Computed values

Formula, Symmetry, Case, Functional, Remark, Result, experimental value
2H-carborundum, No. 186, -, HSE03, -, theoretical lowest direct band-gap energy E_dir 4.846 eV, "SiC (cubic, F-43m): smallest direct gap 6.0 eV (300 K)"
CsYLuF7, No. 38, using the CsLuScF7 cell parameters, HSE06, -, theoretical lowest direct band-gap energy E_dir 8.991 eV, -
InAl5PAs5, Pmm2, at 2 GPa, DD-r2SCANH, -, theoretical lowest direct band-gap energy E_dir 2.193 eV, -
BeCd3Te4, No. 121, -, HSEsol, -, theoretical lowest direct band-gap energy E_dir 1.874 eV, -
GaBrCl2, No. 1, using the InBrCl2 cell parameters, HSE06+D3, -, theoretical lowest direct band-gap energy E_dir 3.945 eV, -
ordered Ba1.5Sr0.5Ag2Se3, No. 8, -, PBEsol, -, theoretical lowest direct band-gap energy E_dir 1.006 eV, -
InTe (indium(II) telluride), No. 42, -, optPBE-vdW, -, theoretical lowest direct band-gap energy E_dir 0.157 eV, "InTe (I4/mcm): band gap 0.22 eV (polycrystal, optical absorption)"
ordered Sr0.5Ca0.5BiO3, No. 146, -1.5% (10-10) biaxial strain, HLE16, -, theoretical lowest direct band-gap energy E_dir 2.349 eV, -
B2PAs, No. 115, -1.2% strain applied along the [100] axis, GFN1-xTB (tight binding), -, theoretical lowest direct band-gap energy E_dir 1.573 eV, -
ordered Mg0.5Zn0.5Te, No. 115, "(001) plane strained biaxially by -2.25%, remaining dimensions unchanged", DD-RSH-CAM, -, theoretical lowest direct band-gap energy E_dir 3.205 eV, -
SrHfO3, Cmcm, -, HSE06, -, theoretical lowest direct band-gap energy E_dir 5.610 eV, "SrHfO3 (Pnma): band gap 6.1 eV (film, spectroscopic ellipsometry)"
PbTiF6, No. 225, -1.5% strain applied along the [001] axis, HSE06, -, theoretical lowest direct band-gap energy E_dir 5.324 eV, -
ordered LiIn0.5Ga0.5Te2, No. 121, -, HSE06, -, theoretical lowest direct band-gap energy E_dir 1.598 eV; direction-averaged hole mass mh (harmonic mean) 0.372 m0, -
Sc2SSe2, No. 71, +1.5% (001) biaxial strain, r2SCAN0, -, theoretical lowest direct band-gap energy E_dir 3.014 eV, -
SrAu2SiSSe3, P1, -, evGW@r2SCAN, -, theoretical lowest direct band-gap energy E_dir 2.905 eV, -
LiMgTlF4, No. 107, -, HSE06, -, theoretical lowest direct band-gap energy E_dir 4.792 eV, -
BeZn3S4, No. 215, -, N12, -, theoretical lowest direct band-gap energy E_dir 3.130 eV, -
ordered MgAl0.75Ga0.25AsO, No. 1, -, HSE06, -, theoretical lowest direct band-gap energy E_dir 2.098 eV, -
RbO2Cl, No. 63, +0.5% (001) biaxial strain, r²SCAN, -, theoretical lowest direct band-gap energy E_dir 3.409 eV, -
Al6As5Sb, No. 115, under an applied pressure of 1 GPa, r²SCAN, -, theoretical lowest direct band-gap energy E_dir 1.391 eV, -
MgBiS2I, C2/m, -, PBEsol, -, theoretical lowest direct band-gap energy E_dir 1.853 eV, -
ScAl5N6, P-4m2, -1.6% biaxial strain in the (110) plane, GW (G₀W₀@r2SCAN), doubtful: the result may have an error that comes from the set-up or the analysis, theoretical lowest direct band-gap energy E_dir 4.187 eV, -
AlTe (aluminium monotelluride), No. 166, +0.75% (0001) biaxial strain, r2SCAN+D3(BJ), -, theoretical lowest direct band-gap energy E_dir 1.835 eV, -
zinc-blende magnesium selenide, -, -, TM, -, theoretical lowest direct band-gap energy E_dir 2.967 eV, band gap 4.0 eV (zincblende)